DFT results

r2SCAN run on Co-Pd-Ni compound CoPdNi in #156, (11-20) surface plane, 5.3 Å slab finished: WF = 4.44 eV
PBE+D3(BJ) run on ordered GaSe0.75S0.25 in #156, Ge_{Ga} (site 1 of 4), 1-in-16 replacement finished: a-axis length = 3.751 Å, c lattice constant = 15.88 Å, mean dopant–neighbour distance over the 4 closest atoms = 2.530 Å, change in average atomic volume = 0.395 %
PBEsol run on ScAgS2 (scandium silver sulfide) in #160, (11-20) surface plane, 7.4 Å slab finished: average nearest-neighbor distance = 2.430 Å, slab thickness between the outermost nuclei = 5.939 Å, closest atom–atom distance = 2.408 Å
PBE run on Li2CuO2 (lithium copper oxide) in #71, (010) surface plane, 7.4 Å slab finished: electron affinity = 2.72 eV
PBE run on Ga2CO in #156, Vac_{Ga}× (next to 3 C and 1 O), 36-atom supercell, referenced to the pure elements (remark: doubtful: it includes the strain energy of another functional's geometry) finished: formation energy E_f = 4.53 eV
PBEsol run on Ni3RuSi8 in Pm-3m, neutral Si vacancy, 24-atom cell finished: density of states within about 0.4 eV of the Fermi energy = 0.339 states/eV per atom
PBEsol run on wurtzite GaP in #186, Cd_{Ga}, doped at 1 in 18, biaxially strained by -0.75% in the (0001) plane finished: a-axis length = 3.804 Å, c lattice constant = 6.390 Å, mean dopant–neighbour distance over the 4 closest atoms = 2.472 Å, change in average atomic volume = 0.830 %
PBE run on Pd2Ni3 in Immm finished: density of states within about 0.2 eV of the Fermi energy = 1.644 states/eV per atom, spin polarization ratio near the Fermi energy = -80.52 %, largest local magnetic moment (spin contribution) = 0.827 μ_B
PBE run on defect chalcopyrite ZnAl2Se4, Vac_{Zn}×, supercell of 35 atoms finished: avg. 1NN radial relaxation around the defect (+ outward, − inward) = -0.086 Å, largest displacement magnitude among host-lattice atoms = 0.103 Å
MACE-MPA-0 (machine-learned potential) run on RuCuAl4 in P4/mmm finished: bulk modulus = 118 GPa
PBE run on Mg2SnSiO6 in #146, In_{Si}, 1-in-4 replacement finished: calculated largest spacing between adjacent energy levels near the Fermi level = 3.027 eV, calculated energy gap between occupied and unoccupied states = 0.000 eV
PET-OMat-S+D3(BJ) (machine-learned potential) run on ordered W0.25Mo0.75Se2 in #25, Fe_{Mo} (site 2 of 3), 1-in-6 replacement finished: substitution energy = 1.93 eV
PBEsol+D3(BJ) run on ordered Sn0.5Ge0.25Si0.25 in #156, Si_{Sn}× (next to 3 Ge and 1 Si), supercell of 32 atoms finished: density of states within about 0.4 eV of the Fermi energy = 0.160 states/eV per atom
PBE0@PBE run on Cs2CdCl3F in #107 finished: calculated energy band gap = 5.32 eV
SevenNet-l3i5+D3(BJ) (machine-learned potential) run on SnGe2O6 in #5 finished: ΔEf = -1.57 eV atom⁻¹
revPBE run on NaBiSSe in #160, Zn_{Na}, 1-in-7 replacement (remark: doubtful: the moment doesn't fit the electron count, so bands are partly filled on this k-mesh) finished: total spin moment per cell = 0.761 μ_B, largest local magnetic moment (spin contribution) = 0.166 μ_B
r2SCAN+rVV10 run on GeSb2Se2Te2, Vac_{Ge}× in a sheet, supercell of 28 atoms (remark: doubtful) finished: ionization energy = 5.91 eV
MS2 run on byströmite (MgSb2O6), (100) surface plane, 9.5 Å slab finished: calculated minimum direct energy gap = 2.167 eV [experimental value: bulk MgSb2O6 (P42/mnm): optical gap 4.05 eV (the middle of three measurements from 3.86 to 4.3 eV, at an unstated temperature)]
r2SCAN run on MgZn2O3 in Imm2, (010) surface, 19.4 Å film finished: surface energy γ = 1.18 J/m2
LDA run on VMoN2 (vanadium molybdenum nitride) in #164, (10-10) surface plane, 7.2 Å slab finished: density of states within about 0.2 eV of the Fermi energy = 0.648 states/eV per atom
PBEsol run on (110) Heusler NbNi2Al surface, 4.2 Å slab finished: density of states within about 0.2 eV of the Fermi energy = 0.789 states/eV per atom
rSCAN run on CdAlInTe4 (cadmium aluminum indium telluride) in #82, Al_{In}×, 35-atom supercell, referenced to the pure elements (remark: doubtful: it includes the strain energy of another functional's geometry) finished: formation energy E_f = -0.25 eV
LDA run on RuPd2NiGe2 (ruthenium palladium nickel germanide) in #115, (001) surface plane, 19.5 Å slab finished: WF = 4.85 eV
vdW-DF run on (11-20) LiNbO3-type LiTaO3 surface, 5.2 Å slab finished: ionization energy = 6.38 eV
PBE0@PBE run on ordered In0.5Al0.5P in #115 finished: calculated largest spacing between adjacent energy levels near the Fermi level = 2.928 eV, calculated energy gap between occupied and unoccupied states = 2.928 eV [experimental value: In0.5Al0.5P (alloy, F-43m): smallest direct gap 2.61 eV (film, 6e+17 carriers per cm³, p-type cladding layer in laser structure, photoreflectance)]
LDA run on ScAlO3 (scandium aluminum oxide) in #12, (001) surface plane, 12.8 Å slab finished: electron affinity = 2.76 eV
HSE06@PBE run on (100) ZnSiO3 surface in #12, 11.8 Å slab finished: calculated minimum direct energy gap = 3.313 eV
PBE run on Fe2CoNi5 in Pmmm finished: a-axis length = 3.522 Å, lattice parameter b = 3.583 Å, c lattice constant = 7.049 Å
LDA run on low quartz (SiO2), N_{O}, 1-in-18 replacement finished: total spin moment per cell = 1 μ_B, largest local magnetic moment (spin contribution) = 0.503 μ_B
PBE+D3(BJ) run on TaSe2 in P63/mmc, sheet, 3 layers finished: WF = 5.40 eV [experimental value: TaSe2 (P63/mmc): work function 5.5 eV (film, 4 layers, in-situ ultraviolet photoemission)]
PBE+D4 run on (111) fluorite-type SrCl2 surface, 4.0 Å slab finished: surface energy γ = 0.27 J/m2
PBE run on WN, (11-20) film, about 7 Å thick, with Mo for the outermost W finished: density of states within about 0.2 eV of the Fermi energy = 0.543 states/eV per atom